DFT results

Cu2Cr3TiS8 in R-3m; r2SCAN; density: 4.04 g/cm³; energy above competing phases: 2 meV/atom; cohesive energy: 4.35 eV/atom; states at Fermi level: 0.36 per eV per atom
LiY$_2$GaO in No. 123, (001) surface plane; r2SCAN; surface energy: 1.33 J/m²
alpha-cristobalite silicon dioxide; HSE06; calculated least direct gap: 7.51 eV; vs expt.: SiO2 (P42/mnm): optical gap 8.75 eV (single crystal, 290 K, optical absorption threshold)
Nb$_5$Cu$_4$Si$_4$ in No. 87; r2SCAN; volume: 14.3 Å³ per atom; vs expt.: volume 14.38 Å³/atom (diffraction)
covellite copper monosulfide; r2SCAN; density: 4.73 g/cm³; energy above competing phases: 8 meV/atom; cohesive energy: 3.71 eV/atom; states at Fermi level: 0.28 per eV per atom; vs expt.: density 4.8 g/cm³ (covellite), cohesive energy 3.46 eV per atom (heats of formation)
LaNiAs$_2$ in No. 129, (100) surface plane, no spin; r2SCAN+rVV10; work function: 3.62 eV
Suzuki-type Li$_6$MgBr$_8$ in No. 225; HSE06; calculated least direct gap: 5.98 eV
SrPd$_2$As$_2$ in No. 139; r2SCAN+rVV10; magnetic moment: 0.00 μB per atom
Rb2Ba6Sb5HO in I4/mcm; r2SCAN; shear modulus: 16 GPa; Young's modulus: 40 GPa
ErCo3Ga2 in P6/mmm; r2SCAN; formation energy: -0.33 eV per atom
BaPd$_2$Sb$_2$ in No. 129; r2SCAN; magnetic moment: 0.00 μB per atom
orthorhombic perovskite samarium orthoferrite; HSE06 (remark: 4f moments left out); magnetic moment: 0.00 μB per atom; vs expt.: saturation moment per atom 0.0082 μB (orthoferrite, in a saturating field, weak ferromagnetic moment of canted antiferromagnet)
SmGaGe in No. 156; r2SCAN; volume: 21.7 Å³ per atom
PtSe in No. 131; r2SCAN; magnetic moment: 0.00 μB per atom
BiAsO4 in I41/a, (114) surface; r2SCAN; surface energy: 0.64 J/m²
Cu$_2$MgSnTe$_4$ in No. 121; r2SCAN+rVV10; volume: 29.5 Å³ per atom
ordered CdSe$_{0.75}$S$_{0.25}$ in No. 31, (110) surface plane; r2SCAN+rVV10; surface energy: 0.45 J/m²
ruthenium(IV) oxide in No. 136; the RPA on formation and cohesion (on r2SCAN's orbitals); cohesive energy by the RPA: 4.84 eV per atom; formation energy by the RPA: -1.01 eV per atom; vs expt.: cohesive energy 5.02 eV per atom (heats of formation), formation enthalpy -72.8 kcal/mol, or -1.05 eV/atom (298 K)
hexagonal nickel nitride; r2SCAN; magnetic moment: 0.00 μB per atom
InGeTe$_3$ in No. 148; r2SCAN+rVV10; formation energy: -0.27 eV per atom
TiFeNi14 in P4/mmm; r2SCAN; magnetic moment: 0.70 μB per atom
SrSnS3 in Pnma; a photovoltaic cell's simulation (drift-diffusion, with HSE06's gap and AMSET on r2SCAN's bands); cell efficiency in sunlight: 8.56 %; fill factor in sunlight: 78 %; short-circuit current per watt in sunlight: 130 mA/W; open-circuit voltage in sunlight: 0.85 V
BaPt$_2$As$_2$ in No. 129, (101) surface plane; r2SCAN; surface energy: 0.60 J/m²
Fe5Ga2Si in R-3m, no spin; r2SCAN; formation energy: 0.28 eV per atom